Er2MoO6 (C2/c): theory against experiment

Volume
- calculated, HSE06 hybrid DFT: 12.39 Å³/atom
- calculated, r2SCAN meta-GGA: 12.35 Å³/atom
- experiment: 12.58 Å³/atom (diffraction)